Compound, Space group, Case, Method, Theoretical band gap [eV], experiment
SiO2, Fd-3m, -, GW (G0W0 from PBE), 8.39, "SiO2 (quartz, P3121): band gap 9.0 eV (approximate)"
w-BN, P63mc, "(0001) biaxial strain, ε = -3%", AM05, 4.62, "unstrained BN (h-BN, P63/mmc): band gap 6.1 eV"
AuInClBr, Amm2, -, r2SCAN+rVV10, 0.00, -
NbTa2C3, P-3m1, -, GGA-PBE, 0.00, -
Sc4InAlN6, Cm, -, GGA-PBEsol, 0.90, -
Ga2SeS, R3m, -, LDA (VWN), 0.94, -
Ga2PSb, P3m1, keeping the In2PSb lattice, r²SCAN, 0.00, -
rutile-type CaBr2, -, -, rSCAN, 4.98, -
rock-salt RbCl, -, -, HSE06@PBE, 6.33, "band gap 8.2 eV (rocksalt, 80 K, direct, Γ15(3/2)-Γ1 interband threshold, optical absorption)"
TaWCo6, P-6m2, -, WC, 0.00, -
GaAlN2, P3m1, -, GW (G0W0 from PBE), 4.53, -
Ru3NiCuAl3, Amm2, "(001) biaxial strain, ε = +0.5%", GGA-PBE, 0.00, -
tetragonal HfO2, -, -, r2SCAN+D3(BJ), 5.27, HfO2 (amorphous): band gap 5.7 eV (electron energy loss spectroscopy)
La2TiGaO6, P4/mmm, -, HSE, 0.00, -
Sc2Al2Sn, P4/mbm, -, GGA-PBE, 0.00, -
GaS, -, sheet, WC, 2.31, -
Cs2AuInBr6, Fm-3m, -, HSE, 0.00, -
WMoTe4, P-3m1, -, WC, 0.71, -
AlGaO3, R3c, +1.2% biaxial strain in the (0001) plane, r²SCAN, 4.59, "AlGaO3 (alloy, R-3c): band gap 6.45 eV (film, XPS energy-loss onset)"
YLuV2O8, I-4m2, +3% biaxial strain in the (001) plane, GGA-PBE, 2.96, -
NaLiTa2O6, P4/mmm, -, r²SCAN, 2.79, -
ReMn5Pt2, Amm2, "-2.4% uniaxial strain along [001], other dimensions held", SCAN, 0.00, -
YScSi2O7, C2, "(100) biaxial strain, ε = +0.8%", HSEsol, 6.69, -
SnSi4Ge5, I-4m2, -, B3LYP, 1.36, -